Calculated properties

| crystal | symmetry | system | experimental value | functional | remark | result |
|---|---|---|---|---|---|---|
| CsRb3F4 | Pm-3m | - | - | hybrid DFT (HSE06) | - | calculated band gap 7.19 eV |
| Si2B2O7 | C2 | no spin | - | DFT (r2SCAN) | - | volume per atom 11.2 Å³/atom |
| YCr2O6 | P-31m | - | - | r²SCAN+U | - | mass per unit volume 4.72 g/cm³; decomposition energy (negative if stable) 99 meV per atom; density of states at the Fermi energy 0.28 per eV per atom |
| Fe3S4 | Fd-3m | - | ordered moment = 3.25 μB (for Fe, on the octahedral site, the larger of the two, at 10 K, by neutron powder diffraction), saturation moment per atom = 0.4843 μB (powder, 10 K, magnetometry) | DFT (PBE) | - | largest atom-resolved magnetic moment 1.88 Bohr magnetons; magnetisation μ_0M 0.22 T; absolute spin polarisation at the Fermi level 47 % |
| La5Y2Rh3 | I213 | - | - | DFT (r2SCAN) | - | volume per atom 28.4 Å³/atom |
| AgCuS | Pbcm | - | AgCuS (room-temperature orthorhombic (beta), Cmc21): band gap = 1.25 eV (powder, 300 K, diffuse reflectance) | r²SCANh | - | calculated band gap 1.49 eV |
| Hf5Al3 | P63/mcm | - | - | DFT (r2SCAN) | - | mass per unit volume 10.04 g/cm³; decomposition energy (negative if stable) 49 meV per atom; cohesive energy of the solid 5.66 eV atom⁻¹; density of states at the Fermi energy 0.79 per eV per atom |
| TiCoAl2 | Cmcm | - | - | DFT (r2SCAN) | - | volume per atom 14.2 Å³/atom |
| Fe2SiO4 spinel | - | - | - | r²SCAN+U | - | magnetisation μ_0M 0.00 T; energy by which FM order is favored over the best competing order -10 meV per magnetic atom |
| Sr(ClO4)2 | C2/m | - | Sr(ClO4)2 (Pbca): volume = 14.79 Å³/atom (298 K, diffraction) | DFT (r2SCAN) | - | volume per atom 12.8 Å³/atom |
| Ba11VO13 | P4/mmm | - | - | r²SCAN+U | - | largest atom-resolved magnetic moment 0.78 Bohr magnetons; magnetisation μ_0M 0.00 T; energy by which FM order is favored over the best competing order -61 meV per magnetic atom |
| zinc-blende MgS | - | - | - | r²SCAN+rVV10 | - | net magnetic moment μ 0.00 μB per atom |
| Li5MnO4 | C2/m | - | - | DFT (PBE) | - | net magnetic moment μ 0.00 μB per atom |
| TiTaFe3Al | P63mc | - | - | DFT (r2SCAN) | - | volume per atom 13.5 Å³/atom |
| Ta3O7F | Cmmm | - | - | DFT (r2SCAN) | - | volume per atom 14.2 Å³/atom |
| Hg3Se2Br2 | I213 | - | Hg3Se2Br2 (C2/m): volume = 28.79 Å³/atom (diffraction) | r²SCAN+D4 | - | volume per atom 29.6 Å³/atom |
| NiPtCl6 | R-3 | - | - | DFT (PBE) | - | largest atom-resolved magnetic moment 1.36 Bohr magnetons; magnetisation μ_0M 0.00 T; energy by which FM order is favored over the best competing order -3 meV per magnetic atom |
| Ra7Rh2O11 | I4/mmm | - | - | DFT (PBEsol) | - | net magnetic moment μ 0.00 μB per atom |
| LiFe2TiO6 | P1 | - | - | DFT (r2SCAN) | - | formation energy per atom -2.16 eV atom⁻¹ |
| Li2SiTeO6 | Pnn2 | - | - | DFT (r2SCAN) | - | formation energy per atom -2.03 eV atom⁻¹ |
| Cs2TiSe3 | Cmcm | - | - | HSEsol | - | net magnetic moment μ 0.00 μB per atom |
| BaNi2F6 | Fm-3m | double counting: following, kelvin: 600 | - | PBEsol+DMFT at 600 K, paramagnetic | - | maximum single-axis long-lived local moment of the paramagnetic phase from DMFT 1.9 Bohr magnetons; max. local √⟨m_z²⟩ (DMFT) 1.95 Bohr magnetons |
| Na3YBr6 | P-31c | - | - | DFT (PBE) | - | mass per unit volume 3.22 g/cm³; decomposition energy (negative if stable) -1 meV per atom; cohesive energy of the solid 3.29 eV atom⁻¹ |
| Li2SrCaH6 | Fm-3m | - | - | r²SCAN+rVV10 | - | net magnetic moment μ 0.00 μB per atom |
| TiMoAs2 | Pmc21 | - | - | DFT (r2SCAN) | - | net magnetic moment μ 0.00 μB per atom |
| CoGe | Pnma | - | - | DFT (r2SCAN) | - | formation energy per atom -0.10 eV atom⁻¹ |
| LiMn2F6 | P321 | - | - | r²SCAN+U | - | volume per atom 11.3 Å³/atom |
| tetragonal BiCoO3 | P4mm | - | - | r²SCAN+U fit to orders, mean field | - | mean-field Néel temperature T_N from energy mapping 550 K |
| TiVCl4 | P2/c | - | - | r²SCAN+U+rVV10 | - | net magnetic moment μ 0.00 μB per atom |
| Rb4Mn3Br12 | C2/m | - | - | r²SCAN+U+rVV10 | the magnetic order is undecided | net magnetic moment μ 0.16 μB per atom |
| BeFeN2 | Pna21 | - | - | DFT (r2SCAN) | - | calculated band gap 0.00 eV |
| BaTiS3 | P63mc | - | - | DFT (r2SCAN) | - | mass per unit volume 3.99 g/cm³; cohesive energy of the solid 5.06 eV atom⁻¹ |